Computed values

Fr2NaLiSe2 (P-4m2) / PET-MAD-S 1.6 (machine-learned potential) / bulk modulus: 19 GPa
LiScPb2O6 (lithium scandium lead oxide) (R3, no. 146) / DFT (LDA) (remark: doubtful: it includes the strain energy of another functional's geometry) / energy of formation: -2.1 eV/atom
Hf3SnSe8 (hafnium tin selenide) (R-3m, no. 166) / r2SCAN+D3(BJ) / density: 6.848 g/cm³ / mean distance to the nearest neighbour: 2.673 Å / lattice constant a: 7.553 Å / lattice constant c: 18.93 Å / mean distance from the Sn site to its 6 nearest neighbours: 2.712 Å
beta-BeO / PBE0@PBE / computed smallest direct gap: 9.821 eV; vs lab value: BeO (P63mc): band gap 10.6 eV
C6H4F8N2O6 (P-1, no. 2), under uniaxial strain of -1.5% in the [100] direction, other dimensions fixed / HSE06+BSE / binding energy of the lowest direct exciton: 5.238 eV / energy of the lowest bright exciton: 3.885 eV
C16H4Cl4N4 (P-1, no. 2), at p = 1.5 GPa / rVV10 / mean electron mass: 1.84 m_e
LiAgIn2Se4 (lithium silver indium selenide) (I-4, no. 82), ε_biax = -1% in the (100) plane / GLLB-SC / computed band gap: 1.9 eV
La2Au6Si (P-3m1) / DFT-PBEsol / elastic constant C33: 155.9 GPa / elastic constant C44: 31.64 GPa / Poisson's ratio (Hill average): 0.414 / longitudinal speed of sound in a polycrystal: 3.234 km/s / transverse speed of sound in a polycrystal: 1.240 km/s / elastic Debye temperature: 152.9 K
ZnInAsSe (R3m, no. 160), ε_biax = +1.5% in the (0001) plane / SCAN / computed smallest direct gap: 0.442 eV
Fe-Ru-Pd compound Fe5RuPd4 (Cmmm, no. 65) / MACE-MPA-0 (machine-learned potential) / energy of formation: 0.0 eV/atom
SbAs5S3Se6 (Cm, no. 8), +3% [100] uniaxial strain / HSEsol / computed smallest direct gap: 1.010 eV
EuMg2Ge2 (europium magnesium germanide) (I4/mmm, no. 139) / DFT-HSE06 / computed band gap: 0.0 eV
ZnN6 (zinc nitride) (C2, no. 5), +2.4% biaxial strain in (010), no Poisson relaxation / BLYP / computed band gap: 3.7 eV
Ag-In-Sn compound Ag4In3Sn3 (P2/c, no. 13) / DFT-PBEsol / volume: 23 Å³/atom
MnP-type PdGe (Pnma), at 7.5 GPa / DFT-r2SCAN / lattice constant a: 5.662 Å / lattice constant b: 3.520 Å / lattice constant c: 6.177 Å / density: 9.661 g/cm³ / mean distance to the nearest neighbour: 2.469 Å / shortest distance from Pd to its first shell of neighbours: 2.469 Å; vs lab value: PdGe (Pnma): a = 5.782, b = 3.481, c = 6.259 Å (on the paper's own axes)
Ta-Ti-V-Pt compound Ta3TiV2Pt2 (I4mm, no. 107) / DFT-PBEsol (remark: without LO-TO splitting) / top optical phonon: 274 cm-1